Calculated properties

* Cu₂S₃SeSiSr (P1, triclinic): r2SCAN volume 21.3 Å³ per atom
* Al₃AsBSb₃ (Amm2, orthorhombic): r2SCAN volume 24.9 Å³ per atom
* GeSi₃ (Cc, monoclinic), -3% uniaxial strain along [100]: GFN1-xTB (tight binding) volume 20.5 Å³ per atom
* BaSr2NbSn2O9 (P3m1): PBEsol volume 14.0 Å³ per atom
* rubidium sodium magnesium oxide (RbNaMgO₂) (C2/c, monoclinic), at 15 GPa: MACE-MPA-0 (machine-learned potential) volume 13.7 Å³ per atom
* Nb-Mn compound Nb₄Mn (I4/m, tetragonal): PBEsol volume 16.1 Å³ per atom
* rhombohedral lanthanum aluminium oxide (R-3c, rhombohedral), -4.5% biaxial strain in the (0001) plane: vdW-DF-cx volume 10.2 Å³ per atom [lab value: unstrained LaAlO3 (R-3c): volume 10.85 Å³/atom (diffraction)]
* ZrTiPt2Si2 (P-4m2), -3% biaxial strain in the (001) plane: LAK volume 17.8 Å³ per atom
* lanthanum gallium zinc germanide (La₂GaZn₂Ge) (P-6m2, hexagonal): r2SCAN volume 23.6 Å³ per atom
* indium selenide (InSe₂) (C2/m, monoclinic): PET-OMat-S+D3(BJ) (machine-learned potential) volume 25.7 Å³ per atom
* CdMgSSe₂Zn (Cc, monoclinic), -0.75% uniaxial strain along [010]: MACE-MPA-0 (machine-learned potential) volume 25.5 Å³ per atom
* CdK₂Se₄Si (I-42m, tetragonal): PBEsol volume 26.4 Å³ per atom
* thortveitite-type scandium digermanate, -1.5% biaxial strain in the (100) plane: r2SCAN volume 12.3 Å³ per atom
* Rh-Sn compound RhSn₂ (Fm-3m, cubic): r2SCAN-L volume 21.7 Å³ per atom [lab value: RhSn2 (I4/mcm): volume 19.37 Å³/atom (diffraction)]
* barium bismuth sulfide (BaBi₂S₄) (R-3m, rhombohedral): r2SCAN+rVV10 volume 27.8 Å³ per atom
* HfPSe (Immm, orthorhombic): PBEsol volume 18.2 Å³ per atom
* ZnSiN2 (I-42d), +2.4% biaxial strain in the (001) plane: PBEsol volume 10.4 Å³ per atom
* barium niobium gold arsenide (BaNbAuAs₂) (I-4m2, tetragonal): r2SCAN volume 24.2 Å³ per atom
* Ta5Ru (P4/mmm): OFR2 volume 17.0 Å³ per atom
* magnesium cadmium tin selenide (MgCd₂Sn₂Se₅) (R3m, rhombohedral): PET-OMat-S (machine-learned potential) volume 24.8 Å³ per atom
* 1T-titanium disulphide: GFN1-xTB (tight binding) (remark: doubtful: it relaxed to a cell whose proportions differ from the given one's by over 8%) volume 17.3 Å³ per atom [lab value: volume 18.96 Å³/atom (diffraction)]
* Cu-Au-In compound CuAuIn₄ (P4/mmm, tetragonal): WC volume 22.4 Å³ per atom
* hafnium titanium carbide (HfTi₃C₄) (Cmmm, orthorhombic): HISS volume 10.5 Å³ per atom
* K2GeSnBi2 (P3m1): HISS volume 36.3 Å³ per atom